Computed values

Compound  Symmetry  measured  Method  Result
ordered In0.5Al0.5TeI  Pc  -  r²SCAN+rVV10  volume per atom 37.4 A^3/atom
GeP  R-3m  GeP (C2/m): band gap = 0.9 eV  r²SCAN  calculated direct band gap 1.29 eV